Computed values

BaPbHf2O6 (space group Amm2) was studied in rSCAN, where its computed band gap equals 4.0 eV.

Within DFT-PBE, W2Ti (space group Fmmm) is found to have a N(E) within ~0.2 eV of EF of 1.008 states/eV per atom and a mean Fermi velocity ⟨vF⟩ of 4.455 10⁵ m/s.

Hf2TiSiO8 (space group I-4m2) was studied in DFT (r2SCAN), where its directionally averaged hole effective mass (harmonic mean) equals 5.268 m_e.

Within hybrid DFT (HSE06), TiSiO4 (space group Imm2) (at 7.5 GPa) is found to have a computed smallest direct gap of 5.683 eV.

GaAlSb2 (space group R3m) (-0.75% uniaxial strain along [0001]) was studied in DFT-PBEsol, where its cell parameter a equals 4.351 Å, its length of lattice vector c equals 21.11 Å, its D_calc equals 4.898 g cm⁻³, its mean nearest-neighbor separation equals 2.649 Å, its shortest center-to-vertex distance in the Ga coordination polyhedron equals 2.641 Å and its d_max from Ga to its first coordination shell equals 2.655 Å.

MgY4ScFe2 (space group R-3m) was studied in MS2 (remark: doubtful: it includes the strain energy of another functional's geometry), where its formation energy equals 0.2 eV atom⁻¹.

In experiments on Au (Fm-3m), the shear modulus is 28.5 GPa (fcc), the Young's modulus is 79 GPa, the C44 is 42 GPa (fcc) and the transverse speed of sound is 1200 m/s (293 K, hard-drawn). Within DFT-PBEsol, Au is found to have a N(E) within ~0.2 eV of EF of 0.285 states/eV per atom, a mean Fermi velocity ⟨vF⟩ of 13.35 10⁵ m/s, a shear modulus (VRH average) of 25.56 GPa, a Young's modulus E in the Hill approximation of 73.11 GPa, an elastic stiffness c44 of 38.07 GPa and a shear sound speed (polycrystalline) of 1.161 km s⁻¹.

LiLaV2O7 (space group I-4m2) (+2% uniaxial strain along [110]) was studied in PBEsol+U, where its effective mass of electrons equals 0.51 m_e.

W3Ag (space group Cmmm) was studied in DFT-PBEsol, where its D_calc equals 17.20 g cm⁻³, its mean nearest-neighbor separation equals 2.710 Å, its cell parameter a equals 3.184 Å, its b equals 4.387 Å, its length of lattice vector c equals 9.116 Å and its avg. NN distance at the Ag site (8 neighbors) equals 2.776 Å.

Within DFT-PBEsol, InPO4 (space group P3121) is found to have a formation energy of -2.0 eV atom⁻¹.

WCo2Al (space group Fm-3m) (spins alternating (001) planes) was studied in DFT-PBEsol, where its N(E) within ~0.4 eV of EF equals 0.877 states/eV per atom, its highest spin moment of any atom equals 0.719 μB and its total energy with respect to the ferromagnetically initialised solution equals 3.53 meV per Co atom.

Within DFT-PBE, SnSi4C5 (space group P3m1) is found to have a directionally averaged hole effective mass (harmonic mean) of 0.604 m_e, a shear modulus (VRH average) of 150.0 GPa, a Young's modulus E in the Hill approximation of 355.4 GPa, an elastic stiffness c11 of 407.1 GPa and an elastic stiffness c12 of 91.44 GPa.

Within BLYP, NbZrO4 (space group P-4m2) (+2.4% biaxial strain in the (001) plane) is found to have a strain energy per atom of 20.42 meV atom⁻¹ and a direction-averaged in-plane stress σip (positive for tension) of 11.40 GPa.

Within DFT-PBEsol, Cd2SSe (space group R-3m) is found to have a D_calc of 6.657 g cm⁻³, a mean nearest-neighbor separation of 2.747 Å, a cell parameter a of 3.894 Å, a length of lattice vector c of 38.27 Å and an avg. NN distance at the Cd site (6 neighbors) of 2.757 Å.

Within DFT-PBEsol, InAl5P6 (space group P3m1) is found to have a softest optical mode frequency at q = 0 (negative if unstable) of 47.56 cm⁻¹, a mean clamped-ion dielectric constant of 8.729 and a direction-averaged n(0) of 2.954.

FePdAgIn (space group F-43m) (at 8 GPa) was studied in DFT-PBE, where its magnetic moment equals 0.8 μB/atom.